Computed values

Within r2SCAN+D3(BJ)-ATM, CsReCl$_{6}$ (space group R-3, no. 148) is found to have a V/N of 27.8 Å³ per atom.

Within DD-r2SCANH+SOC, SrZrP2O8 (space group C2/m) is found to have a calculated band gap of 8.01 eV.

Sr$_{2}$ZnCuAs$_{2}$ (space group P-6m2, no. 187) was studied in TM, where its density of states within about 0.2 eV of the Fermi energy equals 0.490 states/eV per atom.

PbGe$_{2}$Br$_{6}$ (space group C2/m, no. 12) was studied in rSCAN (remark: doubtful: it includes the strain energy of another functional's geometry), where its E$_{form}$ equals -0.83 eV atom⁻¹.

Within r2SCAN+rVV10, Co2P2SeS (space group P21) is found to have an E$_{form}$ of -0.57 eV atom⁻¹.

Pt$_{2}$Al (space group Cmc2$_{1}$, no. 36) was studied in HSE, where its V/N equals 15.1 Å³ per atom.

CrIr$_{3}$ (space group Pm-3m, no. 221) (under uniaxial strain of +2% in the [111] direction) was studied in r²SCAN, where its lowest Γ-point phonon frequency excluding acoustic modes (imaginary reported as negative) equals 120.0 cm^-1.

Within rev-vdW-DF2, chromium(II) oxide (space group P4$_{2}$/mmc, no. 131) (remark: not the ground state; without LO-TO splitting) is found to have a highest phonon wavenumber at q = 0 (without LO–TO splitting) of 627 cm^-1.

Within AM05, YTl2InCl6 (space group R3) is found to have a directional harmonic mean hole mass ⟨1/m$_{h}$*⟩⁻¹ of 0.969 m₀.

V2AuC (space group R-3m) was studied in GGA-PBEsol, where its θ$_{D}$^el equals 460.7 K.

Within rev-vdW-DF2, SnS2 (space group P42/nmc) is found to have a V/N of 25.9 Å³ per atom.

Experiment gives InTe (I4/mcm) a band gap of 0.22 eV (polycrystal, optical absorption). InTe (space group Fmm2) was studied in rev-vdW-DF2 (remark: doubtful: the gap is so narrow that the bands may be crossed or inverted), where its calculated band gap equals 0.13 eV.

TaNb$_{3}$N$_{4}$O$_{4}$ (space group Cm, no. 8) was studied in AM05, where its calculated band gap equals 1.68 eV.

NaLiCo$_{2}$O$_{4}$ (space group R-3m, no. 166) (SL with (m, n) = (2, 2)) was studied in PET-MAD-S 1.6+D3(BJ) (machine-learned potential), where its V/N equals 8.5 Å³ per atom.

KBa$_{2}$AsO$_{5}$ (space group Immm, no. 71) was studied in GAM, where its calculated direct gap E$_{g}$,dir equals 2.393 eV.

Within r²SCAN, MgY$_{2}$Al (space group Fm-3m, no. 225) is found to have a V/N of 25.0 Å³ per atom.

Within HSE, ZnAl$_{2}$HfN$_{4}$ (space group I-42m, no. 121) is found to have a single-crystal elastic constant C33 of 275.5 GPa, a single-crystal elastic constant C44 of 104.6 GPa, a VRH Poisson's ratio of 0.309, a polycrystalline longitudinal elastic wave velocity v$_{l}$ of 6.830 km/s, a shear sound speed (polycrystalline) of 3.589 km/s and a θ$_{D}$^el of 523.8 K.

Within HSE, La3Te2S (space group P-3m1) is found to have a V/N of 30.6 Å³ per atom.

Within r2SCAN+rVV10, Ti2NbCo6Ga3 (space group Immm) (remark: doubtful: it includes the strain energy of another functional's geometry) is found to have an E$_{form}$ of -0.47 eV atom⁻¹.

HfNb$_{2}$TiC$_{4}$ (space group P2/m, no. 10) was studied in GGA-PBEsol (remark: without LO-TO splitting), where its highest phonon wavenumber at q = 0 (without LO–TO splitting) equals 741 cm^-1.

In$_{2}$GaAl$_{2}$N$_{5}$ (space group R3m, no. 160) (under uniaxial strain of +2% in the [1-100] direction) was studied in rev-vdW-DF2, where its calculated band gap equals 0.77 eV.

Within GGA-PBEsol, CdHgZnTe$_{3}$ (space group Imm2, no. 44) is found to have a bulk elastic modulus of 44 GPa.

Li$_{9}$NTe$_{3}$ (space group Pm-3m, no. 221) was studied in TASK, where its directional harmonic mean hole mass ⟨1/m$_{h}$*⟩⁻¹ equals 0.656 m₀.

AgCd$_{2}$GaTe$_{4}$ (space group I-42m, no. 121) (+0.5% isotropic strain within the (001) plane) was studied in MS1, where its E$_{strain}$ equals 0.236 meV atom⁻¹ and its mean biaxial stress (tension positive) equals 0.233 GPa.

VTa$_{3}$Nb$_{2}$C$_{3}$ (space group P3m1, no. 156) was studied in GGA-PBEsol, where its single-crystal elastic constant C44 equals 86.36 GPa, its VRH Poisson's ratio equals 0.300, its polycrystalline longitudinal elastic wave velocity v$_{l}$ equals 5.950 km/s, its shear sound speed (polycrystalline) equals 3.183 km/s and its θ$_{D}$^el equals 447.7 K.

Ga$_{2}$BNP$_{2}$ (space group Cm, no. 8) was studied in GGA-PBEsol (remark: doubtful: the gap is so narrow that the bands may be inverted), where its effective mass of electrons equals 0.34 m₀.

Within r²SCAN, wolframite-type indium tantalate (under uniaxial strain of +1% in the [010] direction) is found to have a total (electronic + ionic) dielectric constant of 17.1.

MgZn$_{2}$S$_{2}$Se (space group I-4m2, no. 119) was studied in LDA, where its directional harmonic mean hole mass ⟨1/m$_{h}$*⟩⁻¹ equals 0.411 m₀, its polycrystalline shear modulus in the Voigt-Reuss-Hill approximation equals 23.85 GPa, its Young's modulus (Voigt–Reuss–Hill average) equals 64.75 GPa, its single-crystal elastic constant C11 equals 118.2 GPa and its single-crystal elastic constant C12 equals 43.91 GPa.

gallium vanadate (space group P2/c, no. 13) was studied in MACE-MPA-0 (machine-learned potential), where its V/N equals 10.1 Å³ per atom.

Within HSE, BaPdSnSi$_{2}$ (space group I4mm, no. 107) is found to have a single-crystal elastic constant C33 of 116.8 GPa, a single-crystal elastic constant C44 of 46.07 GPa, a VRH Poisson's ratio of 0.269, a polycrystalline longitudinal elastic wave velocity v$_{l}$ of 4.552 km/s, a shear sound speed (polycrystalline) of 2.558 km/s and a θ$_{D}$^el of 301.2 K.

TlMgAlCl6 (space group P312) was studied in vdW-DF2, where its E$_{form}$ equals -1.82 eV atom⁻¹.

Within r²SCAN, MgZn$_{4}$SeTe$_{4}$ (space group Imm2, no. 44) (+2.4% [001] uniaxial strain, lateral dimensions fixed) is found to have an E$_{strain}$ of 3.465 meV atom⁻¹ and a uniaxial tensile stress (negative in compression) of 1.616 GPa.